Simulation summary

corundum-type Ti2O3; DFT (PBEsol); density: 4.665 g/cm³; mean distance to the nearest neighbour: 2.002 Å; lattice constant a: 5.050 Å; lattice constant c: 13.90 Å; mean distance from the Ti site to its 6 nearest neighbours: 2.031 Å; vs observed: density = 4.486 g/cm³ (298 K), a = 5.14, c = 13.66 Å (corundum)
InGa3Te4 (No. 156); PBE+D3(BJ); density: 5.581 g/cm³; mean distance to the nearest neighbour: 2.627 Å; lattice constant a: 4.123 Å; lattice constant c: 16.86 Å; mean distance from the Te site to its 3 nearest neighbours: 2.726 Å
BaGd (No. 221), biaxially strained by -1% in the (001) plane; DFT (LDA); density: 6.281 g/cm³; mean distance to the nearest neighbour: 3.700 Å; shortest distance from Gd to its first shell of neighbours: 3.700 Å; longest distance from Gd to its first shell of neighbours: 3.700 Å; strain normal to the (001) plane: 2.866 %
YGaN2 (Cm); DFT (PBEsol); density: 5.459 g/cm³; mean distance to the nearest neighbour: 2.034 Å; lattice constant a: 12.20 Å; lattice constant b: 3.490 Å; lattice constant c: 8.069 Å; β of the conventional cell: 97.40 °
PbSnTe2 (No. 166); DFT (PBEsol); density: 7.471 g/cm³; mean distance to the nearest neighbour: 3.168 Å; lattice constant a: 4.500 Å; lattice constant c: 22.09 Å; mean distance from the Te site to its 6 nearest neighbours: 3.185 Å
CuAsSe2 (R3m); DFT (PBE); density: 5.026 g/cm³; mean distance to the nearest neighbour: 2.423 Å; lattice constant a: 4.390 Å; lattice constant c: 17.60 Å; mean distance from the As site to its 4 nearest neighbours: 2.545 Å; vs observed: CuAsSe2 (R3m): a = 4.05, c = 19.72 Å (film, electron diffraction)
CsCl-type ScAg; DFT (PBE); density: 6.250 g/cm³; mean distance to the nearest neighbour: 2.977 Å; lattice constant a: 3.437 Å; mean distance from the Ag site to its 8 nearest neighbours: 2.977 Å; vs observed: a = 3.412 Å (CsCl type, 298 K)
Na4PbO3 (Cc); DFT (r2SCAN); density: 4.222 g/cm³; mean distance to the nearest neighbour: 2.217 Å; lattice constant a: 5.846 Å; lattice constant b: 16.72 Å; lattice constant c: 5.922 Å; β of the conventional cell: 109.4 °
Cs3CoBr5 (No. 140), ferromagnetic (101) planes stacked antiferromagnetically; DFT (PBE); density: 3.810 g/cm³; mean distance to the nearest neighbour: 2.980 Å
Cd7Al (No. 123); DFT (r2SCAN); density: 7.934 g/cm³; mean distance to the nearest neighbour: 3.083 Å; lattice constant a: 4.398 Å; lattice constant c: 8.808 Å; mean distance from the Al site to its 12 nearest neighbours: 3.086 Å
HfZrO4 (No. 88); DFT (r2SCAN); density: 8.302 g/cm³; mean distance to the nearest neighbour: 2.052 Å; lattice constant a: 5.066 Å; lattice constant c: 10.40 Å; shortest distance from Zr to another atom: 2.082 Å
Ti2ZrC3 (P-3m1); DFT (PBE); density: 5.542 g/cm³; mean distance to the nearest neighbour: 2.218 Å; lattice constant a: 3.164 Å; lattice constant c: 7.708 Å; mean distance from the Ti site to its 6 nearest neighbours: 2.202 Å